Crystal  Space group  Case  Theory  Remark  Result  observed
HfNbAg  P4/nmm  -  PBEsol  -  elastic constant C33 202.4 GPa; elastic constant C44 63.59 GPa; Drude plasma energy (mean over directions) 5.015 eV; Drude plasma energy (in the basal plane) 5.531 eV; Drude plasma energy (along c) 3.777 eV; resistivity times mean free path, ρλ (mean over directions) 9.432 10⁻¹⁶ Ω m²  -
TiNbN  P31m, no. 157  in the NbVN lattice  r2SCAN  -  mean distance to the nearest neighbour 2.061 Å; mean distance from the Ti site to its 3 nearest neighbours 2.030 Å  -
ordered In0.75Al0.25As  R3m, no. 160  +1.6% strain applied along the [11-20] axis  r2SCAN  -  volume 27 Å³/atom  -
Al2TaHf  P4/mmm, no. 123  -  OFR2  -  density of states within about 0.2 eV of the Fermi level 0.577 states/eV per atom  -
GaMn2B6  R-3m, no. 166  -  PBEsol  -  volume 8 Å³/atom  -
Na2TeBr4I2  C2/m, no. 12  -  r2SCAN  -  density 3.958 g/cm³; mean distance to the nearest neighbour 2.849 Å; lattice constant a 13.22 Å; lattice constant b 7.808 Å; lattice constant c 7.259 Å; β of the conventional cell 123.2 °  -
GaInRbCsO4  I-4, no. 82  -  PBEsol  -  static permittivity 12  -
NiFe5  P4/mmm, no. 123  -  r2SCAN  not the ground state  density of states within about 0.2 eV of the Fermi level 0.681 states/eV per atom; spin polarisation near the Fermi level -61.21 %; largest spin moment on one atom 2.882 μB  -
LaIBr2  Cmc21, no. 36  uniaxially strained by +2% along [100], zero transverse strain  r2SCAN+D3(BJ)  without LO-TO splitting  top optical phonon 161 cm-1  -
AcCsF4  P4/mmm, no. 123  +2% strain applied along the [001] axis  PBEsol+SOC  -  energy relative to the unstrained cell 1.661 meV/atom; uniaxial stress, positive in tension 1.295 GPa  -
baddeleyite-type titanium dioxide  -  -  LAK  -  calculated band gap 2.7 eV  TiO2 (anatase, I41/amd): band gap = 3.26 eV
ordered NiAl0.75In1.25  P-43m, no. 215  -  PBEsol  doubtful  density of states within about 0.4 eV of the Fermi level 0.405 states/eV per atom  -
Ge2SSe3  P-3m1  -  LDA  doubtful: it includes the strain energy of another functional's geometry  energy of formation -0.2 eV/atom  -
SnGe4Si  P3m1, no. 156  -  GFN1-xTB (tight binding)  -  lowest optical phonon at the zone centre (negative if imaginary) 36.66 cm⁻¹  -
ZrNaO3  C2/m, no. 12  -  r2SCAN  -  energy of formation -2.7 eV/atom  -
AlCdRbBr6  P312, no. 149  -  PBEsol  doubtful  hole mass (harmonic mean over directions) 1.976 m_e  -
Zn3CaBa2O3S3  R3, no. 146  (0001) in-plane biaxial strain of -1.5%  r2SCAN+D3(BJ)  -  calculated smallest direct gap 3.158 eV  -
GaYCO  R-3m, no. 166  -  PBEsol  -  lowest optical phonon at the zone centre (negative if imaginary) 88.10 cm⁻¹; mean electronic relative permittivity 8.351; long-wavelength refractive index (mean over directions) 2.890  -
Cu3Ag5  P4/mmm, no. 123  -1.5% strain applied along the [110] axis  PBEsol  -  density of states within about 0.2 eV of the Fermi level 0.271 states/eV per atom; energy relative to the unstrained cell 0.807 meV/atom; uniaxial stress, positive in tension -1.239 GPa  -
ordered Sc0.625Al0.375N  P4mm, no. 99  -  WC  -  calculated smallest direct gap 0.202 eV  -
Sc2PBi  P63/mmc, no. 194  at 2 GPa  HSE06  -  density of states within about 0.2 eV of the Fermi level 0.290 states/eV per atom  -
VNb2WC4  Pmm2, no. 25  -  PBEsol  -  volume 11 Å³/atom  -
KBrF2  C2/m, no. 12  -  AFQMC  -  cohesive energy 2.816 eV/atom  -
defect chalcopyrite cadmium indium telluride  -  at 4 GPa  r2SCAN  without LO-TO splitting  top optical phonon 195 cm-1  CdIn2Te4 (I-42m) at ambient pressure: highest zone-centre phonon = 169 cm⁻¹ (infrared reflectivity)